r2SCAN+rVV10 run on Ca2BiNbO6 in Pmm2 finished: calculated E_g^dir = 2.219 eV
HSEsol run on PbFCl-type BaFI finished: calculated bandgap = 5.0 eV
DFT (r2SCAN) run on orthorhombic ordered Sc0.8Al0.2N in Immm finished: volume per atom = 11 Å³/atom
PET-OMat-S (machine-learned potential) run on K5AgSe3 in P-62m, +0.75% biaxial strain in the (0001) plane finished: volume per atom = 38 Å³/atom
DFT (PBEsol) run on tetragonal BaSnNb2O6 in P4/mmm, -2% biaxial strain in the (001) plane finished: calculated bandgap = 0.0 eV
MACE-MPA-0+D3(BJ) (machine-learned potential) run on tetragonal K4PtNiH4 in P4/mmm, -2% uniaxial strain along [110] finished: volume per atom = 19 Å³/atom
SevenNet-l3i5 (machine-learned potential) run on tetragonal PbFeO2 in P4/mmm (remark: doubtful: it relaxed to a cell whose proportions differ from the given one's by over 8%; without LO-TO splitting) finished: highest-frequency Γ mode without LO–TO splitting = 337 1/cm
DFT (PBE) run on PbZnSe2 in P3m1, on the lattice of PbCdSe2 finished: calculated E_g^dir = 1.520 eV
DFT (r2SCAN) run on cubic Fe3Si in Pm-3m (remark: without LO-TO splitting) finished: highest-frequency Γ mode without LO–TO splitting = 356 1/cm
rev-vdW-DF2 run on hexagonal CoNbSe4 in P-6m2 finished: density of electronic states g(E) within roughly 0.2 eV on either side of the Fermi level = 0.759 states/eV per atom
rSCAN run on rhombohedral AgHF2 in R-3m finished: calculated bandgap = 1.9 eV
DFT (PBE) run on WC-type NbN in P-6m2, -2.4% biaxial strain in the (10-10) plane finished: calculated bandgap = 0.0 eV; vs observed: unstrained NbN (Fm-3m): band gap = 0 eV (a metal, no gap)